DFT results

| Compound | Space group | System | observed | Method | Remark | Result |
|---|---|---|---|---|---|---|
| GeBi2Te4 | - | sheet | - | r2SCAN+SOC | doubtful | work function 5.22 eV |
| Hf2Zr4CB5 | P3m1 | - | - | SevenNet-0 (machine-learned potential) | without LO-TO splitting | top zone-centre optical mode 584 cm-1 |
| monoclinic NiPdSi2 | P2_1 | +1.5% biaxial strain in the (100) plane | - | GGA-PBEsol | - | average volume per atom 12.8 Å³/atom |
| K2MgF2Cl2 | I4/mmm | - | - | rVV10 | - | hole effective mass (harmonic mean over directions) 1.661 m₀ |
| YInAlGaO6 | R3 | -0.5% biaxial strain in the (0001) plane | - | r²SCAN | - | strain perpendicular to the (0001) plane 0.428 % |
| monoclinic NaOH | - | - | - | r²SCAN | doubtful | hole effective mass (harmonic mean over directions) 1.454 m₀ |
| orthorhombic HfVSi4 | Amm2 | - | - | PET-OMat-S (machine-learned potential) | - | average volume per atom 14.8 Å³/atom |
| CuAu-I-type NiMn | - | - | - | GGA-PBEsol | - | near-Fermi-level density of states (DOS, window half-width ≈ 0.2 eV) 0.660 states/eV per atom; mean magnitude of the group velocity on the Fermi surface 3.574 10⁵ m/s; spin polarisation of the electronic states near the Fermi level -57.62 %; largest on-site spin moment 3.721 Bohr magnetons |
| PbMg4Se5 | I4/mmm | at 3 GPa | - | PET-OMat-S (machine-learned potential) | - | average volume per atom 22.0 Å³/atom |
| CoNiO2 | P2/m | -2% biaxial strain in the (010) plane | - | GGA-PBE | - | lattice parameter along the a axis 2.971 Å; length of lattice vector b 2.965 Å; c lattice constant 4.169 Å; theoretical density 6.766 g/cm3; mean nearest-neighbour distance 2.084 Å; smallest first-neighbour distance of cobalt 2.084 Å |
| 2H-WSe2 | P6_3/mmc | +0.75% biaxial strain in the (0001) plane | WSe2 (P63/mmc): smallest direct gap = 1.69 eV (as the energy of the A exciton, extrapolated to 0 K, by reflectance contrast spectroscopy, on a flake 20 nm thick) | PBE0 | - | theoretical direct gap Eg,dir 2.748 eV |
| LiMg2Pt | Fm-3m | -0.5% biaxial strain in the (001) plane | - | GGA-PBEsol | without LO-TO splitting | top zone-centre optical mode 371 cm-1 |
| orthorhombic Al3N2P | Amm2 | - | - | r2SCAN+D3(BJ) | doubtful | hole effective mass (harmonic mean over directions) 0.485 m₀ |
| monoclinic HgZnGaBi2 | P2/m | - | - | GGA-PBE | - | formation energy per atom 0.15 eV per atom |
| rhombohedral GaAl4As4Bi | R3m | - | - | MACE-MPA-0 (machine-learned potential) | - | average volume per atom 24.8 Å³/atom |
| Ag2AuAl | P3m1 | at 2.5 GPa | - | r²SCAN | - | near-Fermi-level density of states (DOS, window half-width ≈ 0.2 eV) 0.180 states/eV per atom |
| cubic PbHfO3 | Pm-3m | - | - | PET-MAD-S 1.6 (machine-learned potential) | - | GH 87.60 GPa; Young's modulus (Voigt–Reuss–Hill average) 225.7 GPa; elastic stiffness constant C11 337.7 GPa; elastic stiffness constant C12 97.24 GPa; elastic stiffness constant C44 70.71 GPa |
| monoclinic Sn3CGe2 | Cm | - | - | vdW-DF-cx | - | theoretical bandgap 0.00 eV |
| Ge3C2 | R3m | - | - | DFT-LDA | - | average volume per atom 14.4 Å³/atom |
| Mo2SeTe3 | - | sheet | - | GGA-PBE | - | theoretical bandgap 1.14 eV |
| tetragonal ScTaO4 | P-4m2 | at 10 GPa | - | DFT-LDA | - | theoretical bandgap 2.47 eV |
| hexagonal LaPt5 | P6/mmm | +1.8% shear strain between [1-100] and [11-20] | - | r²SCAN | doubtful | near-Fermi-level density of states (DOS, window half-width ≈ 0.2 eV) 0.691 states/eV per atom |
| tetragonal MgZn4O5 | I-4m2 | -2.25% uniaxial strain along [001] | - | r²SCAN | - | strain energy 0.904 meV per atom; uniaxial stress (tension positive) -0.994 GPa |
| cubic CoAl | Pm-3m | on the lattice of RuAl | unstrained CoAl (CsCl type, Pm-3m): bulk modulus = 162 GPa | SevenNet-0 (machine-learned potential) | - | B0 68 GPa |
| Al2O3 | R-3 | -4.5% biaxial strain in the (0001) plane | - | mBJ | doubtful | hole effective mass (harmonic mean over directions) 1.574 m₀ |
| tetragonal BaYAs | I4/mmm | +1% biaxial strain in the (110) plane | - | AM05 | - | average volume per atom 27.9 Å³/atom |
| K | Im-3m | - | density = 0.86 g/cm³ (bcc), a = 5.23 Å | GGA-PBE | - | theoretical density 0.889 g/cm3; mean nearest-neighbour distance 4.562 Å; lattice parameter along the a axis 5.267 Å; mean bond length between the K site and its 8 nearest neighbours 4.562 Å |
| Sc2O3 | P-3m1 | - | - | GGA-PBEsol | - | electron effective mass m* 0.90 m₀ |
| trigonal InGaAlAs3 | P3m1 | - | - | GGA-PBE | - | GH 32.04 GPa; Young's modulus (Voigt–Reuss–Hill average) 80.32 GPa; elastic stiffness constant C11 101.3 GPa; elastic stiffness constant C12 36.60 GPa; elastic stiffness constant C13 25.52 GPa; elastic stiffness constant C33 110.5 GPa |
| hexagonal ZrRu3B2 | P6/mmm | - | - | DFT-LDA | - | theoretical bandgap 0.00 eV |
| wurtzite InP | P6_3mc | - | InP (zincblende, F-43m): highest zone-centre phonon = 308.2 cm⁻¹ (4.2 K, quoted from earlier work) | GFN1-xTB (tight binding) | without LO-TO splitting | top zone-centre optical mode 336 cm-1 |
| trigonal Zr2SSe3 | P3m1 | - | - | GFN1-xTB (tight binding) | doubtful: it relaxed to a cell whose proportions differ from the given one's by over 8% | average volume per atom 23.1 Å³/atom |